Calculated properties

Crystal; Space group; Case; Functional; Result; experiment
Ni2 Rh1 Ta1; P4/mmm; -; PBEsol; "mean density of states in a window of roughly ±0.2 eV centred on EF 0.302 states/eV per atom; mean carrier speed at the Fermi energy 2.726 10⁵ m/s; Voigt–Reuss–Hill shear modulus 128.7 GPa; Hill Young's modulus EH 331.2 GPa; C11 396.2 GPa; C12 212.7 GPa"; -
C34H16; P21/c; biaxially strained by -2.25% in the (001) plane; r2SCAN+rVV10; volume per atom 9 A^3/atom; unstrained C34H16 (P21/c): volume = 9.23 Å³/atom (100 K, diffraction)
Ag1 F6 Rb1 Si1; P312; -; PBEsol; heat of formation -2.7 eV/atom; -
MoMnNi2; I4/mmm; -; PBEsol+DMFT; "maximum long-time d-shell magnetic moment in the paramagnetic phase 1.879 μ_B; maximum equal-time d-shell moment 2.652 μ_B; mass enhancement factor 3.024"; -